DFT results

At the r2SCAN meta-GGA level, Mo₃Si₂O₁₃ in No. 1 shows a magnetic moment of 0.00 μB per atom. According to HSE06, on the structure from r2SCAN, of the electrons alone, gallium monophosphide has a refractive index in HSE06 of 2.980 and a birefringence in HSE06 of 0.000. Measurements on GaP (F-43m) find a refractive index of 3.0137 (at 4000 nm, minimum deviation). At the HSE06 hybrid DFT level, Tl₃TaS₄ in No. 217 shows a calculated least direct gap of 3.37 eV. In experiments on Tl3TaS4 (I-43m), the band gap is 2.6 eV. According to GGA-PBE, CuBr₂Cl₄ in No. 2 has a magnetic moment of 0.00 μB per atom. According to r2SCAN meta-GGA, AgAl₃Te₅ in No. 1 (NSP calculation) has a formation energy of -0.49 eV per atom. According to r2SCAN+rVV10, RbTiPS₅ in No. 12 has a density of 2.64 g/cm³, an energy above competing phases of -20 meV/atom and a cohesive energy of 4.19 eV/atom. According to GGA-PBE, Cu₄FeS₁₂ in No. 10 has a density of 4.00 g/cm³, an energy above competing phases of 84 meV/atom, a cohesive energy of 3.38 eV/atom and a states at Fermi level of 0.61 per eV per atom. At the r2SCAN+rVV10 level, YInSe₂ in No. 166 (remark: the crystal is unstable) shows an energy to give off solid Se of 1.04 eV per atom. According to GGA-PBE, Cu₂Ta₄O₁₁ in No. 1 (NSP calculation) has a formation energy of -2.35 eV per atom. According to HSE06 hybrid DFT, BaFeTeO₆ in No. 5 has a band gap by HSE06 of 1.51 eV. At the r2SCAN meta-GGA level, Cu₄NiO₅ in No. 12 shows a density of 6.67 g/cm³, an energy above competing phases of 111 meV/atom and a cohesive energy of 4.17 eV/atom. According to diffusion Monte Carlo on cohesion (with LDA's fixed nodes), Rb₃Y₄Sb₃S₁₂ in No. 2 has a cohesive energy by diffusion Monte Carlo of 4.34 eV per atom. According to r2SCAN+rVV10, CuGaBr4 in I-4 has a calculated band gap of 2.09 eV. At the r2SCAN+rVV10 level, BaCrSe₃ in No. 4 shows a calculated band gap of 0.76 eV. At the r2SCAN meta-GGA level, high-pressure cubic palladium difluoride shows a magnetic moment of 0.00 μB per atom. According to r2SCAN+U, orthorhombic lanthanum titanium trioxide has a volume of 12.6 Å³ per atom. Experimentally, it has a volume of 12.52 Å³/atom (diffraction). At the r2SCAN+rVV10 level, RbLiY₂Se₄ in No. 166 shows a density of 4.61 g/cm³, an energy above competing phases of 6 meV/atom and a cohesive energy of 4.74 eV/atom. At the r2SCAN meta-GGA level, La₂FeReN₅ in No. 123 shows a calculated band gap of 0.00 eV. At the r2SCAN meta-GGA level, Na₅AuAs₂ in No. 166 shows a volume of 23.2 Å³ per atom. According to r2SCAN meta-GGA, dicesium cerium hexachloride in No. 164 has a shear modulus of 7.1 GPa and a Young's modulus of 18 GPa. At the r2SCAN meta-GGA level, WOsSn in No. 216 shows a volume of 19.1 Å³ per atom. According to r2SCAN+rVV10, KClF2 in P4/mmm has a volume of 19.1 Å³ per atom. According to HSE06 hybrid DFT, Rb₂KAu₃P₂ in No. 166 has a calculated band gap of 1.77 eV. According to r2SCAN meta-GGA, Sc₄RhCd in No. 216 has a formation energy of -0.50 eV per atom.